How well do first-principles methods describe rock-salt CoH?

### Lattice constant a
| source | value | notes |
|---|---|---|
| GGA-PBEsol | 3.652 Å | calculated |
| GGA-PBE | 3.7 Å | calculated |
| expt. | 3.712 Å | powder, 95 K, neutron diffraction |